{"formula": "Re2C", "sg": "P63/mmc", "xc": "r2SCAN", "lattice parameter a [Å]": 2.846, "unit-cell parameter c [Å]": 9.848, "measured": "a = 2.842, c = 9.858 Å (powder XRD)"}
{"formula": "C15 ZrCr2", "sg": "Fd-3m", "xc": "r2SCAN+rVV10", "spin moment per Cr atom [Bohr magnetons]": 2.40}
{"formula": "rhenium tetraboride", "sg": "P6_3/mmc", "xc": "r2SCAN+D3", "lattice parameter a [Å]": 2.918, "unit-cell parameter c [Å]": 10.758, "measured": "a = 2.93, c = 10.815 Å (hexagonal, puckered boron layers linked by B2 dumbbells, 300 K, synchrotron powder XRD)"}
{"formula": "Zn2MoO4(SeO3)", "sg": "P2_1", "case": "at the r²SCAN equilibrium geometry", "xc": "G0W0@HSE06", "calculated minimum vertical gap between the valence and conduction bands [eV]": 6.62}
{"formula": "Ag8SiS6", "sg": "Pna2_1", "xc": "PBEsol", "remark": "it relaxed far from the starting structure", "formation energy per atom [eV/atom]": -0.20}
{"formula": "α-quartz germania", "xc": "r2SCAN", "calculated minimum vertical gap between the valence and conduction bands [eV]": 4.28, "measured": "band gap 6.6 eV (hexagonal, quartz type)"}
{"formula": "orthorhombic europium(III) fluoride", "xc": "rev-vdW-DF2", "formation energy per atom [eV/atom]": -3.78, "measured": "formation enthalpy -1571 kJ/mol, or -4.071 eV/atom (298 K)"}
{"formula": "La4Cu6MnS10", "sg": "P-1", "case": "at the r²SCAN equilibrium geometry", "xc": "r2SCANh", "calculated band gap [eV]": 2.42}
{"formula": "LiSn2As2", "sg": "R-3m", "xc": "HSEsol", "average volume per atom [Å³/atom]": 23.0}
{"formula": "Rh2Si", "sg": "Pnma", "xc": "r2SCAN", "formation energy per atom [eV/atom]": -0.75}
{"formula": "Mg2Cu", "sg": "Fddd", "xc": "PBE", "average volume per atom [Å³/atom]": 18.2, "measured": "volume 18.22 Å³/atom (diffraction)"}
{"formula": "zinc-blende boron phosphide", "xc": "r2SCAN0", "ε_∞": 8.12, "measured": "electronic permittivity 8.2 (zinc-blende)"}
{"formula": "lanthanum rhodate", "sg": "Pnma", "xc": "HSE06+D3", "calculated minimum vertical gap between the valence and conduction bands [eV]": 2.20, "measured": "band gap 1.35 eV"}
{"formula": "Na2MnGe2Se6", "sg": "I4/mcm", "xc": "r2SCAN", "formation energy per atom [eV/atom]": -0.75}
{"formula": "Ca2Fe2O5", "sg": "Pnma", "xc": "r2SCAN0", "formation energy per atom [eV/atom]": -2.62, "measured": "formation enthalpy -2140 kJ/mol (298 K, thermochemical tables)"}
{"formula": "AlB2-type vanadium diboride", "xc": "vdW-DF-cx", "formation energy per atom [eV/atom]": -0.78, "measured": "formation enthalpy -0.733 eV per atom (at 298 K, by solute-solvent drop calorimetry)"}
{"formula": "Tl3AsS4", "sg": "Pnma", "xc": "RPBE", "remark": "it relaxed far from the starting structure", "formation energy per atom [eV/atom]": -0.32}
{"formula": "zinc selenite", "sg": "Pbca", "xc": "r2SCAN", "formation energy per atom [eV/atom]": -1.20, "measured": "ZnSeO3 (α): formation enthalpy -636.8 kJ/mol (298 K, approximate, derived from dissolution enthalpy, acid solution calorimetry)"}
{"formula": "chromium germanium carbide MAX phase", "xc": "vdW-DF-cx", "c33 [GPa]": 358, "c44 [GPa]": 104, "c66 [GPa]": 82.1}
{"formula": "rock-salt hafnium carbide", "xc": "HSE06", "average volume per atom [Å³/atom]": 12.5}
{"formula": "Li2WO3(TeO3)", "sg": "P2_1/c", "xc": "LAK", "average volume per atom [Å³/atom]": 12.6, "measured": "volume 12.21 Å³/atom (293 K, diffraction)"}
{"formula": "thallium cadmium sulfate", "sg": "P2_13", "xc": "HSE06+D3", "remark": "D3 may have made this false", "calculated minimum vertical gap between the valence and conduction bands [eV]": 6.08}
{"formula": "copper thiophosphate", "sg": "Pmn2_1", "xc": "PBEsol", "calculated minimum vertical gap between the valence and conduction bands [eV]": 1.08}
{"formula": "Li2Pd3B", "sg": "P4332", "xc": "PBE", "formation energy per atom [eV/atom]": -0.46}
{"formula": "rock-salt strontium sulfide", "xc": "rev-vdW-DF2", "formation energy per atom [eV/atom]": -2.29, "measured": "formation enthalpy -113.1 kcal/mol (298 K)"}
{"formula": "vanadium(III) chloride", "sg": "R-3", "xc": "HSE06", "lattice parameter a [Å]": 6.147, "unit-cell parameter c [Å]": 20.209, "measured": "a = 6.045, c = 17.45 Å (hexagonal, 298 K)"}
{"formula": "MnWO4", "sg": "P2/c", "xc": "revPBE, Reuss's bound, as under hydrostatic pressure", "K_0 [GPa]": 97, "measured": "bulk modulus 131 GPa (single crystal, high-pressure single-crystal diffraction of Macavei and Schulz)"}
{"formula": "erbium monosilicide", "sg": "Cmcm", "xc": "rVV10", "formation energy per atom [eV/atom]": -0.72}
{"formula": "hcp yttrium", "xc": "vdW-DF3-opt2", "K_0 [GPa]": 43, "measured": "bulk modulus 41 GPa (293 K, adiabatic)"}
{"formula": "chalcopyrite ZnGeP2", "sg": "I-42d", "case": "on the r2SCAN structure", "xc": "mTASK", "calculated minimum vertical gap between the valence and conduction bands [eV]": 2.38, "measured": "smallest direct gap 2.37 eV (chalcopyrite, 300 K, A transition, pseudodirect material)"}
{"formula": "alpha-cadmium sulphate", "xc": "revTPSS", "lattice parameter a [Å]": 6.591, "length of lattice vector b [Å]": 4.760, "unit-cell parameter c [Å]": 4.787, "measured": "a = 6.558, b = 4.698, c = 4.719 Å (diffraction, on the paper's own axes)"}
{"formula": "Ba4Ag3Ge20", "sg": "Pm-3n", "xc": "vdW-DF-cx", "formation energy per atom [eV/atom]": -0.31}